Q: What does r2SCAN give for the (11-20) surface of PbSbAsO6 (space group P312) (5.2 Å film)?
A: The ionization energy is 7.07 eV.

Task: estimate the HSE06 result for a neutral S monovacancy in a sheet of WS₂ (cell size N_atoms = 36).
Answer: ionization energy 6.15 eV

Task: estimate the PBEsol result for a neutral Cd monovacancy in Zn₂CdS₂Se (space group I4̄m2) (30-atom supercell, referenced to the pure elements).
Answer: formation energy 3.57 eV

Q: What does PET-OMat-S (machine-learned potential) give for CoTiZrSi₂ (space group I4̄m2)?
A: The volume is 15.3 Å³/atom.

Task: estimate the HSE06@PBE result for the (100) surface of Te5Se (space group P2) (5.8 Å film).
Answer: computed band gap 1.10 eV

Q: What does r²SCAN+D3(BJ) give for Cu₂SO₄ (space group Fddd)?
A: The computed band gap is 1.60 eV.

Task: estimate the PBE result for a (112̄0) slab of ferroelectric NbLiO₃ (10.4 Å thick layer).
Answer: surface energy 0.91 J/m2

Q: What does PBE give for a neutral B interstitial in WMoN2 (space group P3m1) (36-atom cell, from the pure elements) (remark: doubtful)?
A: The formation energy is 0.11 eV.

Q: What does LDA give for an I substitutional on Se in beta-InSe (on 1 of 16 sublattice sites) (remark: doubtful: it includes the strain energy of another functional's geometry)?
A: The substitution energy is 0.31 eV.

Task: estimate the r2SCAN result for a (001) slab of PdSe₂ (space group Pa3̄) (12.5 Å thick layer).
Answer: density of states within about 0.2 eV of the Fermi level 0.394 states/eV per atom

Q: What does PBEsol give for a (110) slab of B2 MgAu (space group Pm3̄m) (9.2 Å thick layer)?
A: The mean distance to the nearest neighbour is 2.790 Å, the distance between the film's outermost nuclei is 7.042 Å and the shortest distance between two atoms is 2.759 Å.

Q: What does PBE+D3(BJ) give for GaAl₃B₄N₄As₄ (space group P6̄m2) (remark: doubtful: the cell and its end members may not have kept one structure)?
A: The energy of mixing from AlBNAs and GaBNAs in the P-6m2 structure is -0.876 meV/atom.

Task: estimate the PBEsol result for Au substituting for Ge in α-GeTe (space group R3m) (under -1.5% of biaxial strain in the (0001) plane, 1 in 16) (remark: doubtful).
Answer: substitution energy 0.36 eV

Q: What does r2SCAN give for HfTiN2 (space group P4/mmm)?
A: The lattice constant a is 3.113 Å and the lattice constant c is 4.391 Å.

Task: estimate the r²SCAN0 result for Be2SeS (space group P-4m2) (remark: doubtful: it includes the strain energy of another functional's geometry).
Answer: energy of mixing from BeSe and BeS in the F-43m structure 15.78 meV/atom

Q: What does r2SCAN give for the (001) surface of rutile MgF2 (space group P42/mnm) (10.7 Å film)?
A: The ionization energy is 8.27 eV.

Task: estimate the PBE result for a (112̄0) slab of ZnGeN₂ (space group P3m1) (6.4 Å thick layer).
Answer: computed band gap 0.53 eV
In the lab, bulk ZnGeN2 (orthorhombic, Pna21) shows a band gap of 3.3 eV (direct).

Task: estimate the B3LYP result for corundum-type In₂O₃ (space group R3̄c).
Answer: computed band gap 2.76 eV
In experiments on it, the band gap is 3.0 eV (corundum type, approximate).

Task: estimate the PBE result for a neutral Cu monovacancy in Sn₂InCuO₆ (space group R3) (40-atom supercell, referenced to the pure elements).
Answer: formation energy 0.14 eV

Task: estimate the PBE result for a (112̄0) slab of WSiC₂ (space group R3m) (7.8 Å thick layer).
Answer: work function 4.60 eV

Task: estimate the HSE06 result for a Br substitutional on S (5-fold site) in a sheet of Sb₄S₃Te₃ (on 1 of 6 sublattice sites).
Answer: computed widest gap near the Fermi level 0.770 eV and computed gap between filled and empty levels 0.000 eV

Q: What does PBEsol give for the (100) surface of Ru2GeSi (space group P21) (9.5 Å film)?
A: The mean distance to the nearest neighbour is 2.432 Å, the distance between the film's outermost nuclei is 8.049 Å and the shortest distance between two atoms is 2.375 Å.

Q: What does HSE06 give for Sn substituting for Sb (3-fold site) in a sheet of Sb2S3 (1 in 12)?
A: The ionization energy is 6.18 eV.

Task: estimate the PBE result for neutral B in an interstitial position in CoNa₅SO₂ (space group P4/mmm) (cell size N_atoms = 36).
Answer: net spin moment of the cell 7 μB and largest spin moment on one atom 1.756 μB

Q: What does PBE give for a (110) slab of β-PtI₂ (10.3 Å thick layer) (remark: doubtful: it includes the strain energy of another functional's geometry)?
A: The surface energy is 0.18 J/m2.

Q: What does optB88-vdW give for a (110) slab of CsCl-type RhFe (6.4 Å thick layer)?
A: The density of states within about 0.2 eV of the Fermi level is 0.865 states/eV per atom, the spin polarisation near the Fermi level is -51.83 % and the largest spin moment on one atom is 3.289 μB.

Q: What does PBE+D3 give for a sheet of Sb2Se3 (space group Pnma) (2 layers)?
A: The computed band gap is 0.68 eV.
Measurements on bulk Sb2Se3 (orthorhombic, Pnma) find a band gap of 1.2 eV.

Task: estimate the PBEsol result for a (001) slab of α-Ta (11.5 Å thick layer).
Answer: work function 3.89 eV
In the lab, it shows a work function of 4.15 eV (single crystal, (001) face).

Q: What does r2SCAN give for a Cu substitutional on Ni (9-fold site) in AlNiY (space group P31m) (on 1 of 9 sublattice sites)?
A: The substitution energy is 0.31 eV.

Q: What does HSE06@PBE give for a (112̄0) slab of delafossite GaAgO₂ (space group R3̄m) (4.5 Å thick layer)?
A: The computed band gap is 2.11 eV.
In experiments on bulk GaAgO2 (3-layer polytype, R-3m), the band gap is 2.5 eV (powder, diffuse reflectance).

Task: estimate the PET-OMat-S (machine-learned potential) result for a neutral Ag-on-In antisite in InAg₃ (space group P3̄m1) (in the silver-rich limit, using a cell of 36 atoms).
Answer: formation energy -0.14 eV

Task: estimate the HSE06@PBE result for a sheet of In2SeS (space group P-3m1) (1 layer) (remark: doubtful).
Answer: electron affinity 4.12 eV